When YRhSi3 (space group I4mm) is calculated with PBEsol, the density is 5.53 g/cm³ and the states at Fermi level is 0.31 per eV per atom.
When orthorhombic AsCaLi (space group No. 62) is calculated with HSE06, the volume is 21 Å³/atom.
When rhombohedral B6BrK3O10 (space group No. 160) is calculated with r2SCAN, the volume is 13 Å³/atom. When it is measured, the volume is 13.08 Å³/atom (293 K, diffraction).
We ran r2SCAN on fergusonite YNbO4 (space group C2/c) and found that its highest vibration at Γ, without the longitudinal shift is 811 cm⁻¹, its strongest Raman line between 700 and 1400 cm⁻¹ is 811 cm⁻¹, its scattering efficiency of the strongest Raman line between 700 and 1400 cm⁻¹ is 358.8 10⁻⁹ per cm and steradian, its scattering efficiency of all the Raman lines between 700 and 1400 cm⁻¹, longitudinal ones aside is 379.0 10⁻⁹ per cm and steradian and its share of the strongest Raman line between 700 and 1400 cm⁻¹ in the spectrum's area is 28 %. As measured, YNbO4 (C2/c) has a highest zone-centre phonon of 832 cm⁻¹ (M fergusonite (monoclinic), Raman-active modes only, Raman spectroscopy).
When monoclinic As2Mn2Zn (space group No. 12) is calculated with r2SCAN+rVV10, the calculated band gap is 0.6 eV.
We ran anisotropic Eliashberg theory in PBEsol on cubic BiRhY (space group No. 216) and found that its superconducting temperature by anisotropic Eliashberg theory is 1.2 K.
When tetragonal MgSe4SiTl2 (space group No. 121) is calculated with r2SCAN+rVV10, the calculated least direct gap is 0.95 eV.
We ran r2SCAN+rVV10 on tetragonal As4Ca3U (space group No. 139) and found that its calculated band gap is 0.6 eV.
When cubic In3LaTe4 (space group No. 221) is calculated with PBEsol with the coupling to phonons, the Sommerfeld coefficient γ is 12.58 mJ/(mol K²).
When orthorhombic ordered CaHf0.5Ti0.5N2 (space group No. 25) is calculated with HSE06, the calculated least direct gap is 2.12 eV.
When orthorhombic Ni2Sc2Se3 (space group No. 44) is calculated with r2SCAN, the net magnetic moment is 0.0 μB/atom.
We ran r2SCAN+rVV10 on monoclinic Cl7Na3Pb2 (space group No. 8) and found that its calculated least direct gap is 4.49 eV.
When hexagonal Ba3Nb2O9Ra (space group No. 176) is calculated with r2SCAN+rVV10, the formation energy is -3.2 eV/atom.
We ran r2SCAN, averaged at 300 K on LuAlSnO5 (space group Pbam) and found that its mean hole mass is 3.09 mₑ.
When cubic IrRuTi2 (space group No. 225) is calculated with PBEsol, the formation energy is -0.8 eV/atom.
We ran anisotropic Eliashberg theory in PBEsol on cubic HRh3Ta (space group No. 221) and found that its superconducting temperature by anisotropic Eliashberg theory is 0.0 K.
We ran r2SCAN on monoclinic As4CaMn5 (space group No. 12) and found that its volume is 20 Å³/atom.
We ran r2SCAN on monoclinic NbO4Tl (space group No. 13) and found that its volume is 13 Å³/atom.
We ran r2SCAN on hexagonal CuScSi (space group No. 189) and found that its density is 4.90 g/cm³, its energy above competing phases is -46 meV/atom, its cohesive energy is 4.89 eV/atom and its states at Fermi level is 0.16 per eV per atom. In experiments on it, the density is 4.85 g/cm³ (Fe2P type, X-ray density, X-ray powder diffraction).
We ran r2SCAN on triclinic Al11Mn2W2 (space group No. 2) and found that its formation energy is -0.2 eV/atom.
We ran r2SCAN with independent particles and HSE06's gap on orthorhombic CuORb (space group No. 63) and found that its spread of the onset of absorption between polarisations is 1.84 eV.
When hexagonal AlCu5 (space group No. 189) is calculated with r2SCAN, the resistivity at 300 K of a square wire 8 nm wide in r2SCAN is 11.3 μΩ cm.
We ran r2SCAN, of the electrons alone, at long wavelengths on Ca2TiO4 (space group P42/ncm) and found that its refractive index is 2.135 and its birefringence is 0.054.
We ran r2SCAN on rhombohedral CNYZr (space group No. 160) and found that its net magnetic moment is 0.0 μB/atom.